Computed values

Crystal	Symmetry	Case	Method	Remark	Result	measured
GaAl3P2Bi2	R3m, no. 160	-	GGA-PBEsol	-	lowest optical phonon at the zone centre (negative if imaginary) 25.78 cm⁻¹	-
V2O5	P-1, no. 2	-	HSE06+D3(BJ)	-	theoretical band gap 3.56 eV	V2O5 (orthorhombic layered (Pmmn)): optical gap 2.3 eV (single crystal, 300 K, transmission EELS)
TaHfC2	R-3m, no. 166	-	DFT-LDA	-	density of states within about 0.2 eV of the Fermi level 0.274 states/eV per atom; mean Fermi velocity 7.471 10⁵ m/s	-
Ti2PtNiSi2	Pmn21	on the lattice of Ti2PtPdSi2	r²SCAN	-	mean distance to the nearest neighbour 2.485 Å; mean distance from the Ni site to its 12 nearest neighbours 2.730 Å	-
GaIn2Sc2N5	R-3m, no. 166	-	GGA-PBEsol	-	shear modulus (Hill average) 100.1 GPa; Young's modulus (Hill average) 257.3 GPa; elastic constant C11 373.1 GPa; elastic constant C12 134.8 GPa; elastic constant C13 101.9 GPa	-
ZnCuMg4	I422, no. 97	-	r²SCAN	-	density of states within about 0.4 eV of the Fermi level 0.329 states/eV per atom	-
Sn2SiGe	Imm2, no. 44	-	r²SCAN	-	formation energy 0.09 eV/atom	-
ZnMgO2	Pmmn, no. 59	under an applied pressure of 4 GPa	vdW-DF-C09	-	theoretical band gap 2.56 eV	Mg0.5Zn0.5O (alloy): band gap 4.5 eV (film, metastable solid solution)
Ta3CN2	Amm2, no. 38	-	HSE	-	theoretical band gap 0.00 eV	-
AuKSe2O8	P-1, no. 2	cell parameters taken from RbAuSe2O8	r²SCAN	without LO-TO splitting	highest zone-center phonon 966 cm-1	-
BaSrAl2Ga2O8	P-3	-0.5% biaxial strain in the (0001) plane	PET-MAD-S 1.6 (machine-learned potential)	-	energy relative to the unstrained cell 0.517 meV/atom; mean in-plane stress, positive in tension -1.183 GPa	-
W3SSe5	P3m1, no. 156	-	rev-vdW-DF2	doubtful: it includes the strain energy of another functional's geometry	formation energy -0.34 eV/atom	-
Zn2FeH6	Fm-3m	-	GGA-PBEsol	-	formation energy 0.01 eV/atom	-
InAuPd	Imma, no. 74	-	GGA-PBEsol	-	formation energy -0.29 eV/atom	-
GaRh2BaAs	I4mm, no. 107	+1% biaxial strain parallel to (100)	optB88-vdW	-	volume 22.1 Å³/atom	-
Ba2TlKBr6	R3, no. 146	-	PET-MAD-S 1.6 (machine-learned potential)	-	shear modulus (Hill average) 3.89 GPa; Young's modulus (Hill average) 10.79 GPa; elastic constant C11 23.02 GPa; elastic constant C12 16.86 GPa; elastic constant C13 12.72 GPa; elastic constant C33 17.72 GPa	-